Calculated properties

Task: estimate the PBE+D3 result for cesium tin(IV) iodide (space group Fm-3m, #225).
Answer: formation energy -0.94 eV/atom

Q: What does RPBE give for iron pyrite (FeS<sub>2</sub>)?
A: The magnetic moment is 0.00 μB/atom.

When C (Fd-3m) is measured, the zone-centre LO phonon is 1332 cm⁻¹ (diamond).
Task: estimate the rev-vdW-DF2 result for C (space group Fd-3m) (remark: the same as without the splitting, since it has no polar mode).
Answer: highest phonon at Γ with LO-TO splitting 1296 cm⁻¹

In experiments on Mn2VAl (Fm-3m), a = 5.909 Å (L2_1 Heusler, polycrystal, 298 K, as-cast, partial atomic disorder, X-ray diffraction).
Task: estimate the DFT (PBE) result for Heusler Mn<sub>2</sub>VAl (space group Fm-3m, #225).
Answer: lattice constant a 5.812 Å

In experiments on CoP (Pnma), the formation enthalpy is -125.6 kJ/mol (298 K, relative to white phosphorus).
Q: What does revPBE give for MnP-type cobalt monophosphide?
A: The formation energy is -0.54 eV/atom.

Experiment gives SrSe (Fm-3m) a smallest direct gap of 4.47 eV (single crystal, optical spectra).
Q: What does evGW0 give for rock-salt strontium selenide (space group Fm-3m, #225) (geometry: r2SCAN-rVV10)?
A: The calculated least direct gap is 4.86 eV.

When Mo5Si3 (I4/mcm) is measured, the volume is 14.17 Å³/atom (diffraction).
Q: What does DFT-LDA give for D8m pentamolybdenum trisilicide?
A: The volume is 13.8 Å³/atom.

Experiment gives Fe2B (I4/mcm) a = 5.109 Å (tetragonal).
Task: estimate the PBE+D3 result for CuAl2-type diiron boride.
Answer: lattice constant a 5.006 Å and lattice constant c 4.183 Å

In the lab, HoN (Fm-3m) shows a smallest direct gap of 1.48 eV (film, optical spectroscopy).
Q: What does PBE0 give for holmium nitride (space group Fm-3m, #225) (geometry optimized with r2SCAN) (remark: 4f levels left out)?
A: The calculated least direct gap is 2.00 eV.

Q: What does PBE+D3 give for Cr23C6 (space group Fm-3m)?
A: The magnetic moment is 0.00 μB/atom.

Measurements on GdAs (Fm-3m) find a volume of 25.08 Å³/atom (diffraction).
Q: What does PBE+D3 give for gadolinium arsenide (space group Fm-3m, #225)?
A: The volume is 24.5 Å³/atom.

Task: estimate the DFT (PBEsol) result for cubic Laves phase HfMo<sub>2</sub>.
Answer: magnetic moment 0.00 μB/atom

Q: What does BEEF-vdW give for Nb2CAs MAX phase (space group P63/mmc)?
A: The elastic constant C33 is 335 GPa, the elastic constant C44 is 163 GPa and the elastic constant C66 is 108 GPa.

As measured, MgI2 (P-3m1) has a volume of 34.18 Å³/atom (150 K, diffraction).
Q: What does HSE06+D3 give for CdI2-type magnesium iodide (space group P-3m1, #164)?
A: The volume is 32.3 Å³/atom.

Task: estimate the B3LYP result for Y<sub>2</sub>Fe<sub>14</sub>B (space group P4<sub>2</sub>/mnm, #136).
Answer: formation energy -0.09 eV/atom

Experiment gives CaMoO4 (I41/a) a formation enthalpy of -1546 kJ/mol (tetragonal, 298 K).
Q: What does r2SCAN+D4 give for powellite (calcium molybdate)?
A: The formation energy is -2.79 eV/atom.

As measured, AgBiP2Se6 (R-3) has a = 6.652, c = 39.615 Å (single crystal, 298 K, single-crystal X-ray diffraction).
Task: estimate the HSE06 hybrid DFT result for AgBiP<sub>2</sub>Se<sub>6</sub> (space group R-3, #148).
Answer: lattice constant a 6.715 Å and lattice constant c 44.614 Å

When ZrIrSn (P-62c) is measured, a = 7.321, c = 7.322 Å (single crystal, single-crystal X-ray diffraction).
Q: What does r2SCANh give for ZrIrSn (space group P-62c, #190)?
A: The lattice constant a is 7.326 Å and the lattice constant c is 7.386 Å.

Task: estimate the DFT-LDA result for nickelphosphide (trinickel phosphide).
Answer: elastic constant C33 336 GPa, elastic constant C44 71.1 GPa and elastic constant C66 89.2 GPa

Measurements on BeI2 (phase not stated) find a formation enthalpy of -192.5 kJ/mol, or -0.665 eV/atom (298.15 K).
Task: estimate the vdW-DF2 result for β-beryllium iodide.
Answer: formation energy -0.58 eV/atom

Task: estimate the HSEsol result for Tl<sub>4</sub>Ta<sub>2</sub>S<sub>11</sub> (space group P-1, #2).
Answer: lattice constant a 7.853 Å, lattice constant b 8.918 Å, lattice constant c 13.121 Å, cell angle α 72.57 degrees, cell angle β 89.03 degrees and cell angle γ 85.20 degrees

In the lab, NiCr2O4 (Fddd) shows an ordered moment of 1.83 μB (for Ni, 2 K, neutron powder diffraction) and an ordered moment of 1.49 μB (for Cr, 2 K, neutron powder diffraction).
Task: estimate the PBE0 result for NiCr2O4 (space group Fd-3m).
Answer: spin moment of Ni 1.68 μB and spin moment of Cr 2.44 μB

Experimentally, Fe2P (P-62m) has a saturation moment per atom of 0.9567 μB (hexagonal Fe2P type, magnetisation).
Q: What does optB86b-vdW give for barringerite (diiron phosphide)?
A: The magnetic moment is 0.97 μB/atom.

Experimentally, CeOs4P12 (Im-3) has a = 8.063 Å (X-ray diffraction).
Q: What does r2SCAN+D3 give for CeOs<sub>4</sub>P<sub>12</sub> (space group Im-3, #204)?
A: The lattice constant a is 8.055 Å.